First-principles data

At the DFT (LDA) level, half-Heusler DyNiSb shows a formation energy of -0.9 eV per atom.

According to optB86b-vdW, LaYScBiO6 in Pm (remark: doubtful: it includes the strain energy of another functional's geometry) has a formation energy of -3.0 eV per atom.

According to AM05, cubic Laves phase LaAl2 (remark: doubtful: it includes the strain energy of another functional's geometry) has a formation energy of -0.5 eV per atom. In experiments on it, the formation enthalpy is -36 kcal/mol (298 K).

According to DFT-PBEsol, rock salt NaBr has a formation energy of -1.7 eV per atom. Experiment gives it a formation enthalpy of -361 kJ/mol (compiled standard enthalpy).

According to r2SCAN+D4, MgZn2O3 in Cm (Cm-type order, 50% pairs of dissimilar atoms) (remark: doubtful: it includes the strain energy of another functional's geometry) has a formation energy of -2.1 eV per atom.

At the DFT (r2SCAN) level, Ge2InGaS5 in P3m1 (remark: doubtful: it includes the strain energy of another functional's geometry) shows a formation energy of -0.4 eV per atom.

According to DFT (r2SCAN), Sn2S3Te in P3m1 (remark: doubtful: it includes the strain energy of another functional's geometry) has a formation energy of -0.3 eV per atom.

At the TPSS level, Y3ScO6 in R-3 (remark: doubtful: it includes the strain energy of another functional's geometry) shows a formation energy of -3.7 eV per atom.